Computed values

With GGA-PBE, we obtain for the (100) surface of Cu2Sb-type MnAlGe (P4/nmm) (7.7 Å film) an E<sub>vac</sub> − E<sub>F</sub> of 4.56 eV.

Calculations on Y<sub>4</sub>P<sub>2</sub>Se<sub>2</sub>S (#111) with GGA-PBE yield a heat of formation of -1.28 eV/atom.

With GGA-PBE, we obtain for the (001) surface of ScGe (Cmcm) (11.2 Å film) (remark: doubtful: it includes the strain energy of another functional's geometry) a surface energy per unit area of 1.13 J/m².

With GGA-PBE, we obtain for In2PAs (Pmn21) an average volume per atom of 27.8 Å³/atom.

With LDA, we obtain for VSn<sub>2</sub>S<sub>3</sub>Se<sub>3</sub> (#8) a density of states within about 0.2 eV of the Fermi energy of 0.396 states/eV per atom, a near-E<sub>F</sub> spin polarization of 19.96 % and a largest on-site spin moment of 0.393 μ_B.

Calculations on the (0001) surface plane of Ag<sub>3</sub>As (#194) (4.8 Å thin film) with r²SCAN (remark: doubtful: it includes the strain energy of another functional's geometry) yield a surface energy per unit area of 0.71 J/m².

With HSE, we obtain for the (0 1 0) surface plane of SnGeTe<sub>2</sub> (#8) (6.4 Å thin film) a computed bandgap of 0.58 eV.

With GGA-PBE, we obtain for a Ge atom occupying an Al lattice site in GaAlP<sub>2</sub> (#160) (1 in every 7 substituted) a ΔE<sub>sub</sub> of 2.12 eV.

Measurements on Cu3Sn (Cmcm) find a volume of 14.28 Å³/atom (293 K, diffraction). With MACE-MPA-0 (machine-learned potential), we obtain for Cu<sub>3</sub>Sn (#194) an average volume per atom of 14.5 Å³/atom.

With GGA-PBE, we obtain for a neutral C interstitial defect in SnGe (#69) (+3% biaxial strain in the (001) plane, 36-atom supercell) a density of states within about 0.4 eV of the Fermi energy of 0.434 states/eV per atom.

With GGA-PBE, we obtain for MgZn3O4 (Amm2) a lattice parameter a of 3.292 angstrom, a unit cell dimension b of 7.913 angstrom, a c-axis lattice parameter of 7.890 angstrom, a mass density of 4.596 g/cm³, an average nearest-neighbor distance ⟨d<sub>NN</sub>⟩ of 1.967 angstrom and a shortest nearest-neighbor distance of 1.960 angstrom.

With GGA-PBEsol, we obtain for the (1 1 0) surface plane of tetrataenite (NiFe) (8.7 Å thin film) a density of states within about 0.2 eV of the Fermi energy of 0.873 states/eV per atom, a near-E<sub>F</sub> spin polarization of -57.44 % and a largest on-site spin moment of 2.900 μ_B.

With SCAN, we obtain for NbS<sub>2</sub>Br<sub>2</sub> (#12) (remark: doubtful: it includes the strain energy of another functional's geometry) a heat of formation of -1.05 eV/atom.

Calculations on a neutral Rh-on-B antisite in LaRh3B2 (P6/mmm) (36-atom cell) with r²SCAN yield a mean outward relaxation of the nearest neighbours around the defect of 0.307 angstrom and a maximum atomic displacement in the host lattice of 0.400 angstrom.

With r²SCAN, we obtain for O substituting for N in Al2GaBNP3 (Amm2) (1 in 4) (remark: doubtful: it includes the strain energy of another functional's geometry) a ΔE<sub>sub</sub> of -1.80 eV.

Calculations on rock-salt HfN (#225) with LDA yield a density of states within about 0.4 eV of the Fermi energy of 0.294 states/eV per atom.